Benchmark for BaPtP (P213)

Lattice constant a
- calculated, GGA-PBE: 6.596 Å
- calculated, GGA-PBEsol: 6.524 Å
- calculated, LDA: 6.453 Å
- calculated, r²SCAN: 6.567 Å
- lab: 6.533 Å (cubic LaIrSi-type, 300 K, powder X-ray diffraction)

Band gap
- calculated, GGA-PBEsol: 0.00 eV
- calculated, r²SCAN: 0.00 eV
- calculated, vdW-DF-C09: 0.00 eV
- calculated, r2SCAN+rVV10: 0.00 eV
- calculated, GGA-PBE: 0.00 eV
- lab: 0 eV (a metal, no gap)

Debye temperature
- calculated, r²SCAN: 230 K
- lab: 227 K (cubic LaIrSi-type, ceramic, calorimetric, heat capacity)